How well do first-principles methods describe SmCo2Ge2 (I4/mmm)?

Lattice constant c. Calculations give 10.25 Å with DFT-PBEsol. Measurements give 10.133 Å (CeAl2Ga2 type), 10.12 Å (powder X-ray diffraction) and 10.14 Å (single crystal, 295 K, single-crystal X-ray diffraction).

Lattice constant a. Calculations give 3.931 Å with DFT-PBEsol. In the lab it is 4.008 Å (single crystal, 295 K, single-crystal X-ray diffraction), 4.01 Å (powder X-ray diffraction) and 4.016 Å (CeAl2Ga2 type).